PbSi$_{7}$C$_{8}$ (space group #115); GGA-PBEsol (remark: doubtful); static dielectric constant: 11.9
CaZrHf2O7 (space group C2); r²SCAN; static dielectric constant: 11.2
K$_{4}$HClBr$_{2}$ (space group #10); GGA-PBEsol; static dielectric constant: 7.0
Cs2RbTlPd2S4 (space group Cm), +1.12% shear strain between [001] and [010]; r²SCAN; static dielectric constant: 12.8
La$_{2}$CN$_{2}$O$_{2}$ (space group #164); GGA-PBEsol; static dielectric constant: 13.4
Y$_{2}$WN$_{4}$ (yttrium tungsten nitride) (space group #70); GGA-PBEsol (remark: doubtful); static dielectric constant: 18.4
Ca$_{2}$NI (space group #194), ε$_{biax}$ = +2% in the (10$\bar{1}$0) plane; r2SCAN+D3(BJ)-ATM; static dielectric constant: 14.2
SrCaCl$_{2}$Br$_{2}$ (space group #2); GGA-PBEsol; static dielectric constant: 6.7
AlGaAsSb (space group #9); GGA-PBEsol (remark: doubtful); static dielectric constant: 15.1
Al4C2SSe (space group I-4), +5.4% shear strain between [100] and [001]; r²SCAN; static dielectric constant: 10.4
GaS (gallium sulfide) (space group #58); r²SCAN; static dielectric constant: 10.2; vs measured: GaS (P63/mmc): static permittivity 8.63 (average over crystal directions)
Ca$_{2}$V$_{2}$O$_{7}$ (calcium vanadium oxide) (space group #2), ε$_{biax}$ = -1% in the (001) plane; r²SCAN; static dielectric constant: 12.7
MgSe (magnesium selenide) (space group #160), uniaxial strain ∥ [1$\bar{1}$00]: +1%; GGA-PBEsol; static dielectric constant: 7.3
K$_{2}$HgSe (potassium mercury selenide) (space group #225); GGA-PBEsol; static dielectric constant: 19.3
Na$_{2}$LiS$_{3}$ (sodium lithium sulfide) (space group #8); GGA-PBEsol; static dielectric constant: 8.9
RbBiCl$_{3}$F (space group #8); r²SCAN; static dielectric constant: 11.5
K$_{2}$CaGeO$_{4}$ (space group #82); r²SCAN; static dielectric constant: 12.2
Zn$_{4}$S$_{3}$Se (space group #115); r2SCAN+D3(BJ); static dielectric constant: 8.6
MgH$_{4}$O$_{2}$Br$_{2}$ (space group #12), cell parameters taken from MgH$_{4}$O$_{2}$I$_{2}$; r²SCAN; static dielectric constant: 7.8
AgAlSnTe4 (space group I-4); r²SCAN (remark: doubtful); static dielectric constant: 11.6
YTeH (space group #194); GGA-PBEsol; static dielectric constant: 16.4
Si$_{2}$CN$_{4}$ (space group #41), +1.5% shear, axes [001] and [100]; r2SCAN+D3(BJ)-ATM; static dielectric constant: 6.3
RhNa₂CsCl₆ (space group R3̄), under an applied pressure of 6 GPa; r²SCAN; static dielectric constant: 4.8
Lu$_{2}$BiAsO$_{8}$ (space group #5), ε$_{biax}$ = +1.2% in the (001) plane; GGA-PBEsol (remark: doubtful: the cells may differ in a second way, such as a distortion that only some of them made, so their differences needn't come from the stated change); static dielectric constant: 19.4
δ-TaNO, +1.5% equibiaxial strain in (001), other strain components zero; GGA-PBEsol; static dielectric constant: 45.2
Na$_{2}$TeO$_{4}$ (space group #139); r2SCAN+D3(BJ); static dielectric constant: 33.2
MgZrTiO5 (space group Cmc21); GGA-PBEsol; static dielectric constant: 21.5
antifluorite Li2Te (space group Fm-3m), -1.5% biaxial strain in the (001) plane; r²SCAN; static dielectric constant: 7.9
YTi$_{2}$TaO$_{8}$ (yttrium titanium tantalum oxide) (space group #119); GGA-PBEsol; static dielectric constant: 19.8
RbHS (space group #11); r2SCAN+D3(BJ)-ATM; static dielectric constant: 5.6
MgAg$_{2}$SiSe$_{4}$ (space group #31); GGA-PBEsol (remark: doubtful); static dielectric constant: 9.6
ZnTiO$_{3}$ (zinc titanium oxide) (space group #2); GGA-PBEsol; static dielectric constant: 16.6; vs measured: ZnTiO3 (ilmenite, R-3): static permittivity 21 (ceramic, microwave, about 10 GHz)